Calculated properties

formula & space group & theory & result & expt. \\
\hline
fcc Ca & Fm-3m & PBEsol & D(E) averaged from about 0.4 eV below to about 0.4 eV above EF 1.172 states/eV per atom; shear modulus (VRH average) 7.91 GPa; Young's modulus (Voigt–Reuss–Hill average) 20.69 GPa; second-order elastic constant C11 22.62 GPa; second-order elastic constant C12 15.65 GPa; second-order elastic constant C44 13.56 GPa & shear modulus = 7.85 GPa (348 K), Young's modulus = 20 GPa (fcc), C11 = 27 GPa, C12 = 18.2 GPa, C44 = 14 GPa (single crystal) \\
Rh & - & r2SCAN & D(E) averaged from about 0.4 eV below to about 0.4 eV above EF 1.296 states/eV per atom & - \\